First-principles data

Q: What does GGA-PBE give for Fe (Fm-3m) (remark: doubtful)?
A: The elastic modulus C44 is 241.9 GPa, the Poisson's ratio (Voigt–Reuss–Hill average) is 0.249, the v_L (polycrystal) is 7.545 km/s, the polycrystalline shear wave velocity is 4.361 km/s and the Debye temperature from elastic wave velocities is 664.0 K.
As measured, Fe (Im-3m) has a longitudinal speed of sound of 6.064 km/s (298 K). As measured, Fe (bcc, Im-3m) has a Poisson's ratio of 0.293. As measured, Fe (cubic) has a transverse speed of sound of 3.23 km/s (0 K). As measured, Fe (α, bcc, Im-3m) has a Debye temperature of 467 K.

Q: What does PET-OMat-S (machine-learned potential) give for Ta2MoCo9 (R-3m)?
A: The elastic modulus C44 is 104.1 GPa, the Poisson's ratio (Voigt–Reuss–Hill average) is 0.277, the v_L (polycrystal) is 5.729 km/s, the polycrystalline shear wave velocity is 3.183 km/s and the Debye temperature from elastic wave velocities is 463.2 K.

Q: What does PET-MAD-S 1.6 (machine-learned potential) give for Zn6Bi3As (R-3m)?
A: The elastic modulus C44 is 6.86 GPa, the Poisson's ratio (Voigt–Reuss–Hill average) is 0.436, the v_L (polycrystal) is 2.824 km/s, the polycrystalline shear wave velocity is 0.954 km/s and the Debye temperature from elastic wave velocities is 110.0 K.

Q: What does GGA-PBEsol give for TaAs (I41md) (on the lattice of MoAs)?
A: The elastic modulus C44 is 98.34 GPa.

Task: estimate the PET-OMat-S (machine-learned potential) result for HgZnSe2 (P3m1).
Answer: elastic modulus C44 17.05 GPa, Poisson's ratio (Voigt–Reuss–Hill average) 0.327, v_L (polycrystal) 3.334 km/s, polycrystalline shear wave velocity 1.692 km/s and Debye temperature from elastic wave velocities 188.0 K

Task: estimate the PET-OMat-S (machine-learned potential) result for Ag7Mg (P-6m2).
Answer: elastic modulus C44 22.15 GPa, Poisson's ratio (Voigt–Reuss–Hill average) 0.365, v_L (polycrystal) 3.599 km/s, polycrystalline shear wave velocity 1.659 km/s and Debye temperature from elastic wave velocities 212.8 K

Task: estimate the GGA-PBEsol result for Au3Mg (Pm-3m).
Answer: elastic modulus C44 38.94 GPa, Poisson's ratio (Voigt–Reuss–Hill average) 0.399, v_L (polycrystal) 3.396 km/s, polycrystalline shear wave velocity 1.394 km/s and Debye temperature from elastic wave velocities 183.0 K

Q: What does PET-OMat-S (machine-learned potential) give for CdZnSe2 (R3m)?
A: The elastic modulus C44 is 17.78 GPa, the Poisson's ratio (Voigt–Reuss–Hill average) is 0.316, the v_L (polycrystal) is 3.798 km/s, the polycrystalline shear wave velocity is 1.970 km/s and the Debye temperature from elastic wave velocities is 219.6 K.

Q: What does MACE-MPA-0 (machine-learned potential) give for HfTi5N6 (P-31m)?
A: The elastic modulus C44 is 101.2 GPa.

Task: estimate the r2SCAN meta-GGA result for wurtzite InAs (P63mc).
Answer: elastic modulus C44 23.29 GPa, Poisson's ratio (Voigt–Reuss–Hill average) 0.288, calculated Vickers hardness (empirical relation) 4.274 GPa, v_L (polycrystal) 4.148 km/s, polycrystalline shear wave velocity 2.263 km/s and Debye temperature from elastic wave velocities 246.0 K
When InAs (F-43m) is measured, the Poisson's ratio is 0.3, the Vickers hardness is 3 GPa, the longitudinal speed of sound is 4.35 km/s and the transverse speed of sound is 2.35 km/s. When InAs (cubic, F-43m) is measured, the Debye temperature is 248 K (300 K).

Q: What does PET-MAD-S 1.6 (machine-learned potential) give for K2PbBr6 (P4/mnc)?
A: The elastic modulus C44 is 5.80 GPa, the Poisson's ratio (Voigt–Reuss–Hill average) is 0.299, the v_L (polycrystal) is 2.299 km/s, the polycrystalline shear wave velocity is 1.230 km/s and the Debye temperature from elastic wave velocities is 126.1 K.

Task: estimate the rigid-ion Morse (force field) result for MnSnO3 (R3c) (remark: not the ground state).
Answer: elastic modulus C44 99.32 GPa, Poisson's ratio (Voigt–Reuss–Hill average) 0.270, v_L (polycrystal) 6.783 km/s, polycrystalline shear wave velocity 3.807 km/s and Debye temperature from elastic wave velocities 553.9 K